Calculations on tetragonal Fe4PdPtB4 [P4/m, #83] (spins ferromagnetic) with HSE06 yield a density of electronic states g(E) within roughly 0.4 eV on either side of the Fermi level of 0.299 states/eV per atom, a spin polarization near E_F of -41.27 % and a largest on-site spin moment of 2.861 Bohr magnetons.

With r2SCAN+D3(BJ), we obtain for monoclinic C4H4S2 [P21, #4] a cell volume per atom of 13.9 A^3/atom.

Calculations on CoTeCl [C2/m] with rVV10 (remark: without LO-TO splitting) yield a maximum zone-center phonon frequency (no LO-TO splitting) of 261 cm⁻¹.

Calculations on cubic ScIn3N4 [Pm-3m, #221] with PBEsol yield a B_0 of 186 GPa.

With HSE06, we obtain for monoclinic Mn4Pd8MgZnBi2 [C2/m, #12] a cell volume per atom of 16.7 A^3/atom.

Calculations on hexagonal Hf3Nb3Ge2Si [P-62m, #189] with LDA yield a calculated E_g of 0.00 eV.

Calculations on tetragonal HfCrPt6 [P4/mmm, #123] with MACE-MPA-0 (machine-learned potential) yield a B_0 of 234 GPa.

Calculations on tetragonal InAlSe2 [I-42d, #122] (at 2 GPa) with HSE06 yield a calculated E_g of 1.61 eV.

With PBEsol, we obtain for rhombohedral GaAl4P2As3 [R3m, #160] a m_h* (harmonic average over directions) of 0.230 m0, a VRH shear modulus G of 42.70 GPa, a Young's modulus E in the Hill approximation of 108.2 GPa, an elastic stiffness constant C11 of 142.6 GPa and an elastic stiffness constant C12 of 49.19 GPa.

Calculations on orthorhombic Co2S [Cmcm, #63] (at 4 GPa) with vdW-DF2 yield a cell volume per atom of 14.4 A^3/atom.

Calculations on triclinic C10H8N2O2Te [P-1, #2] with mBEEF (remark: doubtful: it includes the strain energy of another functional's geometry) yield an E_f of -0.08 eV atom⁻¹.

Calculations on monoclinic La4SnSbTe2 [P2/m, #10] with BEEF-vdW yield an E_f of -1.33 eV atom⁻¹.

With r2SCAN+D3(BJ), we obtain for gamma-GaSe [R3m] (+1.6% uniaxial strain along [1-100]) an energy difference ΔE with respect to the unstrained lattice of 1.830 meV/atom and an axial stress under uniaxial loading (tensile positive) of 1.529 GPa.

Calculations on orthorhombic TaAu5 [Cmmm, #65] with r2SCAN+D3(BJ)-ATM yield a density of electronic states g(E) within roughly 0.2 eV on either side of the Fermi level of 0.654 states/eV per atom.

With PET-OMat-S (machine-learned potential), we obtain for Nb3Fe2Au [P4/mmm] a lowest zone-center optical phonon frequency (negative if imaginary) of 70.93 cm⁻¹.

With MACE-MPA-0 (machine-learned potential), we obtain for SrLa2SnO6 [R3] (remark: without LO-TO splitting) a maximum zone-center phonon frequency (no LO-TO splitting) of 544 cm⁻¹.

Experimentally, WC (hexagonal, P-6m2) has a formation enthalpy of -41 kJ/mol. With PBEsol, we obtain for tetragonal WC [P4/nmm, #129] an E_f of 0.18 eV atom⁻¹.

With r2SCAN, we obtain for WTiCo8Al2 [P3m1] a density of electronic states g(E) within roughly 0.4 eV on either side of the Fermi level of 0.977 states/eV per atom, a spin polarization near E_F of -38.76 % and a largest on-site spin moment of 1.737 Bohr magnetons.

With LDA, we obtain for cubic NiRu [Pm-3m, #221] (on the lattice of NiFe) a net magnetization of 0.00 Bohr magnetons per atom.

Calculations on K2NbVS4 [P-6m2] with HSE06 (remark: doubtful: it includes the strain energy of another functional's geometry) yield an E_f of -1.19 eV atom⁻¹.

With r2SCAN, we obtain for MgGa2Te4 [P-42m] a calculated E_g of 1.03 eV.

Measurements on CS14 (R-3m) at ambient pressure find a = 10.668, c = 11.551 Å (diffraction). Calculations on rhombohedral CS14 [R-3m, #166] (at 0.5 GPa) with HSE06+D3 yield a unit-cell parameter a of 10.82 Å, a unit-cell parameter c of 11.54 Å, a density of 1.962 g/cm³, an average nearest-neighbor distance ⟨d_NN⟩ of 1.937 Å, a shortest C nearest-neighbour distance of 1.542 Å and a distance from carbon to the furthest atom in its first coordination sphere of 1.542 Å.

With r2SCAN, we obtain for tetragonal Ru2PO5 [I41/amd, #141] (remark: doubtful) a reflectivity at 589 nm of 23.67 % and a refractive index n (λ = 589 nm) of 2.702.

With SCAN, we obtain for PbHg2STe2 [Imm2] a calculated E_g of 0.53 eV.

Calculations on orthorhombic RhSn2 [Fddd, #70] with PBEsol yield an E_f of -0.41 eV atom⁻¹.

With r2SCAN, we obtain for monoclinic Ge3Si4C3 [Cm, #8] (at 8 GPa) (remark: doubtful: the cell's symmetry or starting geometry may have kept it from a lower structure) a density of electronic states g(E) within roughly 0.2 eV on either side of the Fermi level of 0.131 states/eV per atom.

With HSE06+D3, we obtain for trigonal Sc2H2FBr3 [P3m1, #156] (+4.5% shear strain between [11-20] and [0001]) an average nearest-neighbor distance ⟨d_NN⟩ of 2.322 Å, a shortest Br nearest-neighbour distance of 2.735 Å and a distance from bromine to the furthest atom in its first coordination sphere of 2.993 Å.

Calculations on ScNi2Pt2Au [Imm2] with AM05 yield a density of electronic states g(E) within roughly 0.2 eV on either side of the Fermi level of 0.854 states/eV per atom.

Calculations on V3C [Pmmn] with mBEEF (remark: doubtful: it includes the strain energy of another functional's geometry) yield a ΔE relative to Cmcm of 47.86 meV/atom.

With r2SCAN, we obtain for orthorhombic Ba2WO5 [Pnma, #62] a m_h* (harmonic average over directions) of 5.383 m0.

With rVV10, we obtain for C6Cl4O2 [P21/c] (at 3 GPa) a calculated minimum direct band gap of 1.142 eV.

With r2SCAN, we obtain for monoclinic KVS2O8 [C2/m, #12] a net magnetization of 0.17 Bohr magnetons per atom.